Compound & Space group & Theory & Result & expt. \\
\hline
ZnPo & P63mc & r2SCAN+rVV10 & average volume per atom 31.1 Å3/atom & ZnPo (F-43m): volume 31.39 Å³/atom (diffraction) \\
Ba₂Zn₃Ga₄Ge & P4̄m2, No. 115 & r²SCAN & E_form -0.40 eV per atom & - \\
KNaMnBr4 & P21/m & HSE & largest absolute integrated magnetization in any Mn atomic sphere 4.39 Bohr magnetons & - \\
W₂MoSe₄S₂ & P3m1, No. 156 & r2SCAN shifted to the HSE06 gap + SOC & refractive index for 589 nm light polarised normal to the c axis 4.61; refractive index along the c axis at 589 nm 3.17 & - \\